formula	space group	theory	result	expt.
K₃NaMo₂O₈	P3̄m1	DFT (r2SCAN)	mean atomic volume 16.9 Å³ per atom	K3NaMo2O8 (C2/c): volume 17.14 Å³/atom (290 K, diffraction)
Li2AgBiCl6	R3	r2SCAN shifted to the HSE06 gap+SOC	n(0) 1.99; electronic dielectric constant 3.94; real refractive index (589 nm) 2.07; optical anisotropy Δn in the long-wavelength limit 0.027; 589 nm birefringence 0.030; Abbe number 15	-
MnF₅	P2₁	r2SCAN+U+rVV10	dE_g/dP -102 meV/GPa; calculated hydrostatic deformation potential of the gap (dE_g/dlnV) 1.53 eV; calculated direct band gap deformation potential ∂Eg,dir/∂ln V 1.53 eV; logarithmic volume derivative of the magnetic moment -0.29; K 15.0 GPa	-
Pt₆ZnGa₈	R3̄	DFT (r2SCAN)	stiffness matrix element C11 214 GPa; stiffness matrix element C12 118 GPa; stiffness matrix element C13 127 GPa; stiffness matrix element C33 253 GPa; stiffness matrix element C44 51.1 GPa; stiffness matrix element C14 -0.2 GPa	-
C₁₇H₁₁CoN₃O₄	Pc	r2SCAN+rVV10	enthalpy of formation -0.21 eV/atom	-
Nb4Ru4Ir5	I4/m	DFT (r2SCAN)	unscreened Drude plasma frequency ħω_p 3.41 eV; smallest eigenvalue of the unscreened plasma frequency tensor 2.93 eV; ħω of the lowest plasmon 13.41 eV; total solar absorptance of an opaque surface 35 %; T_vis of a 10 nm film 9 %; energy width ΔE of the hyperbolic window 0.00 eV	-
Y₆BiP₂Se₃	C2/m	r2SCAN+rVV10	electronic density of states N(EF) with SO coupling 0.32 per eV per atom	-
Cs2NaAcCl6	P21/c	r2SCAN+rVV10	calculated minimum vertical band gap in the presence of SOC 6.01 eV	-
Rh4Pt8In	C2/m	DFT (r2SCAN)	enthalpy of formation -0.12 eV/atom	-
Sc₄Ag₃Zn	P4/mmm	DFT (r2SCAN)	density of states at the Fermi level 0.66 per eV per atom	-
Mg₃BeAl₈O₁₆	P6₃mc	r2SCAN shifted to the HSE06 gap	ordinary refractive index at 589 nm 1.69; refractive index nc at 589 nm 1.68	refractive index 1.722 (taaffeite, single crystal, at 589 nm, in the basal plane), refractive index 1.718 (taaffeite, single crystal, at 589 nm, along c)
Zr₂ZnIn₃	Cmmm	DFT (r2SCAN)	elastic shear modulus 56.1 GPa; Young's modulus of elasticity 141 GPa; Poisson's ratio σ 0.25; mass density 7.87 g/cm3; K 94.9 GPa; universal anisotropy index A^U 0.27	-